Tl$_4$Nb$_2$S$_{11}$ (P$\bar{1}$, #2) by BLYP (remark: it relaxed far from the starting structure) → volume 32.8 Å^3/atom; vs experiment: volume 25.44 Å³/atom (diffraction)
PbCl2-type BaBr$_2$, geometry from r2SCAN plus rVV10 nonlocal correlation by diffusion Monte Carlo → energy of cohesion 4.22 eV/atom; vs experiment: cohesive energy 4.04 eV per atom (heats of formation)
cotunnite (PbCl$_2$), geometry from r2SCAN plus rVV10 nonlocal correlation by r2SCAN+rVV10 with independent particles and HSE06's gap, where absorption reaches 1 per μm (remark: by direct transitions alone, 0.16 eV above the indirect gap) → calculated E$_g$^opt 4.97 eV; vs experiment: band gap 4.88 eV (orthorhombic, 298 K)
monoclinic CuF2 (P21/c) by r2SCAN+D4 → calculated bandgap 1.35 eV
full-Heusler Fe$_2$MnSi by optB88-vdW (remark: in its own antiferromagnetic order) → net magnetic moment μ 0.00 Bohr magnetons per atom; vs experiment: saturation moment per atom 0.525 μB (magnetization)
CoB (Pnma, #62) by B3LYP → cell length a 5.157 Å, cell parameter along the b axis 3.066 Å, c-axis lattice parameter 3.885 Å; vs experiment: a = 5.25, b = 3.042, c = 3.956 Å (powder X-ray diffraction, on the paper's own axes)
o-Ni$_4$B$_3$ by B3LYP → cell length a 12.027 Å, cell parameter along the b axis 2.982 Å, c-axis lattice parameter 6.606 Å; vs experiment: a = 11.954, b = 2.982, c = 6.568 Å (diffraction, on the paper's own axes)
BIBO (BiB$_3$O$_6$) by BLYP (remark: it relaxed far from the starting structure) → volume 13.0 Å^3/atom; vs experiment: volume 11.13 Å³/atom (diffraction)
ZrAu$_2$ (I4/mmm, #139) by HSEsol → spin moment per Zr atom 0.20 Bohr magnetons
barringerite (Fe$_2$P) by r2SCAN → spin moment per Fe atom 2.46 Bohr magnetons; vs experiment: ordered moment 0.92 μB (single crystal, for Fe, 77 K, polarized neutron diffraction at liquid-nitrogen temperature)
Mo$_2$S$_3$ (P2$_1$/m, #11) by r2SCAN → ΔH$_f$ -0.82 eV/atom; vs experiment: formation enthalpy -407 kJ/mol (298 K)
HgSb$_4$S$_8$ (C2/c, #15) by PBE0 → calculated smallest direct gap 3.20 eV
NaIn(TeO$_3$)$_2$ (Pbca, #61) by HSEsol → ΔH$_f$ -1.37 eV/atom
Th$_3$N$_4$ (R$\bar{3}$m, #166) by LDA → ΔH$_f$ -1.87 eV/atom; vs experiment: formation enthalpy -1.918 eV/atom (298 K, reaction bomb calorimetry)
Rh by PBEsol → bulk elastic modulus 297 GPa; vs experiment: bulk modulus 266.5 GPa (300 K)
Dy$_2$O$_3$ (Ia$\bar{3}$, #206) by r2SCAN+D3 → volume 14.8 Å^3/atom; vs experiment: volume 15.01 Å³/atom (diffraction)
BeI$_2$ (I4$_1$/acd, #142) by HSE06 (remark: it relaxed far from the starting structure) → ΔH$_f$ -0.69 eV/atom; vs experiment: BeI2 (phase not stated): formation enthalpy -192.5 kJ/mol, or -0.665 eV/atom (298.15 K)
IrSi$_3$ (P6$_3$mc, #186) by r2SCAN+rVV10, corrected for spin-orbit coupling → ΔH$_f$ 0.10 eV/atom
CoF$_2$ (P4$_2$/mnm, #136) by PBE → spin moment per Co atom 2.52 Bohr magnetons; vs experiment: ordered moment 2.57 μB (for Co, at a low temperature)
GaN by PBE+D3 (remark: without LO-TO splitting) → highest phonon wavenumber at q = 0 (without LO–TO splitting) 674 cm-1; vs experiment: highest zone-centre phonon 692 cm⁻¹ (300 K, inelastic x-ray scattering)
Ba3Bi2TeO9 (P-3c1) by HSEsol → cell length a 6.151 Å, c-axis lattice parameter 14.613 Å; vs experiment: a = 6.183, c = 14.864 Å (diffraction)
Ti$_3$GeC$_2$ MAX phase by HSE06+D3 (remark: without LO-TO splitting) → highest phonon wavenumber at q = 0 (without LO–TO splitting) 731 cm-1; vs experiment: highest zone-centre phonon 664 cm⁻¹ (highest Raman-active mode, A1g, Raman spectroscopy)
rock-salt LiCl (Fm-3m) by r2SCAN (remark: of the electrons alone, at long wavelengths) → optical index n 1.68, birefringence magnitude 0.000; vs experiment: refractive index 1.662 (NaCl type, at 589 nm, 291 K)
Ba2SmInSe5 (Cmc21), on the r2SCAN+rVV10 structure by CAM-B3LYP (remark: 4f levels left out) → calculated bandgap 4.48 eV
cryolite-type K$_3$YF$_6$ (P2$_1$/c, #14) by vdW-DF3-opt2 → volume 18.4 Å^3/atom
Hg$_3$AsS$_4$Cl (P6$_3$mc, #186) by RPBE (remark: it relaxed far from the starting structure) → volume 35.7 Å^3/atom
Ti5Si3 (P63/mcm) by r2SCAN-L → cell length a 7.436 Å, c-axis lattice parameter 5.111 Å; vs experiment: a = 7.47, c = 5.16 Å (D8_8, Mn5Si3 type)
alpha-VIr by rev-vdW-DF2 → ΔH$_f$ -0.54 eV/atom
zircon-type EuVO$_4$ by PBE+U → volume 14.4 Å^3/atom
spessartine (Mn$_3$Al$_2$Si$_3$O$_{12}$) by revPBE → ΔH$_f$ -2.25 eV/atom; vs experiment: formation enthalpy -5686.9 kJ/mol (spessartine, 298 K)
hcp Mg (P63/mmc) by r2SCAN+rVV10 → energy of cohesion 1.82 eV/atom; vs experiment: cohesive energy 1.53 eV per atom
KV$_4$O$_{10}$ (Cmcm, #63) by BEEF-vdW → ΔH$_f$ -2.36 eV/atom